Simulation summary

At the DFT (LDA) level, a two-dimensional crystal of 1T-tin(IV) selenide (1L) shows a CBM depth below vacuum of 5.4 eV. In experiments on SnSe2 (P-3m1), the electron affinity is 5.18 eV (n-type).

At the MS2 level, bulk Janus 3R-MoSSe (remark: doubtful: it includes the strain energy of another functional's geometry) shows a formation energy of -0.8 eV/atom.

At the DFT (r2SCAN) level, the zirconium carbosulfide MAX phase (11-20) surface (thickness t = 6.8 Å) shows a vacuum work function of 3.2 eV.

According to DFT (PBE), a tellurium substitutional on chlorine (Te_Cl) in matlockite-type lanthanum oxychloride (1 out of 8) has a substitution energy of 3.8 eV.

According to rev-vdW-DF2, ordered W0.5Mo0.5Se0.25S0.25Te1.5 (Pm, no. 6) has a directionally averaged hole effective mass (harmonic mean) of 2.636 m_0 and a ΔE_mix vs. Pm WMoSeTe3 and Pm WMoSTe3 of -2.122 meV/atom.

At the PBE+D3(BJ) level, a two-dimensional crystal of GaTe (gallium(II) telluride) (R3m, no. 160) (4-layer stack) shows a mean nearest-neighbour distance of 2.564 Å, a thickness between the outermost atoms of 29.89 Å and a mean interlayer spacing ⟨d⟩ of 8.293 Å.

According to SevenNet-l3i5 (machine-learned potential), the ordered W0.8Mo0.2 (0 1 0) surface (Fmmm, no. 69) (thickness t = 4.5 Å) has an E_surf of 3.2 J m⁻².

At the DFT (PBEsol) level, a lead substitutional on aluminum (Pb_Al) (site 1 of 2) in ordered In0.4Al0.6As (C2, no. 5) (1 out of 9) (remark: doubtful) shows a total magnetic moment per cell of 0.334 Bohr magnetons and a maximum atom-resolved spin moment of 0.032 Bohr magnetons.

According to optB88-vdW, the C54 titanium digermanide (0 0 1) surface (Fddd, no. 70) (thickness t = 13.1 Å) (remark: doubtful: it includes the strain energy of another functional's geometry) has an E_surf of 1.5 J m⁻².

At the DFT (LDA) level, a sheet of β-InSe (P63/mmc) (1 layer) shows a calculated bandgap of 1.7 eV. When bulk InSe (P63/mmc) is measured, the band gap is 1.34 eV (12 K, photoluminescence).

According to DFT (PBEsol), the In3PAs2 (1 0 0) surface (Imm2, no. 44) (thickness t = 8.5 Å) has a CBM depth below vacuum of 4.0 eV.

At the HSE06@PBE level, the (11-20) surface of Ca2NCl (calcium nitride chloride) (R-3m, no. 166) (thickness t = 9.0 Å) shows an ionization potential (IP) of 3.6 eV.

According to DFT (LDA), NiCo2S4 (Fd-3m) has a formation energy of -0.7 eV/atom.

At the DFT (PBEsol) level, an aluminum substitutional on silicon (Al_Si) in willemite-II silicon nitride (1 out of 24) shows a total magnetic moment per cell of 1 Bohr magnetons and a maximum atom-resolved spin moment of 0.050 Bohr magnetons.

According to DFT (r2SCAN), zinc blende cadmium telluride (F-43m, no. 216) has a calculated maximum bandgap in the neighbourhood of the Fermi energy of 1.256 eV and a calculated E_gap (HOMO-LUMO) of 1.256 eV. Experiment gives CdTe (F-43m) a band gap of 1.4 eV (p-type electrode).

At the DFT (PBE) level, the (11-20) surface of ZnSiBi2 (R3m) (4.5 Å film) shows a mean nearest-neighbour distance of 2.640 Å, a film thickness (nucleus to nucleus) of 3.367 Å and a smallest interatomic separation of 2.603 Å.

According to DFT (PBEsol), ordered Cd0.5Hg0.5Se (P3m1, no. 156) has a formation energy of -0.4 eV/atom.

At the vdW-DF-C09 level, YGe2TaO8 (I-4, no. 82) (remark: doubtful: it includes the strain energy of another functional's geometry) shows a formation energy of -2.6 eV/atom.

At the HSE06@PBE level, the rutile germanium oxide (1 0 0) surface (thickness t = 11.2 Å) shows a calculated minimum direct energy gap of 3.443 eV. When bulk GeO2 (rutile, P42/mnm) is measured, the band gap is 4.68 eV (10 K, optical absorption).

At the DFT (PBEsol) level, the TiVGe2Si2 (1 0 0) surface (C2, no. 5) (thickness t = 6.3 Å) shows an E_surf of 1.8 J m⁻².

At the PET-MAD-S 1.6 (machine-learned potential) level, rock-salt TiN (Fm-3m) shows an atomic volume of 10 A^3/atom. Measurements on TiN (Fm-3m) find a volume of 9.51 Å³/atom (diffraction).

According to DFT (PBEsol), Fe2PtPd (Pmmm) (remark: without LO-TO splitting) has an ω_max(Γ) of 245 cm-1.

According to DFT (r2SCAN), Sn2SiGeO8 (Immm) has an average electron effective mass of 0.26 m_0.

According to r2SCAN+rVV10, the tetragonal zircon bismuth orthovanadate (1 1 0) surface (I41/amd, no. 141) (thickness t = 5.2 Å) has an ionization potential (IP) of 8.0 eV.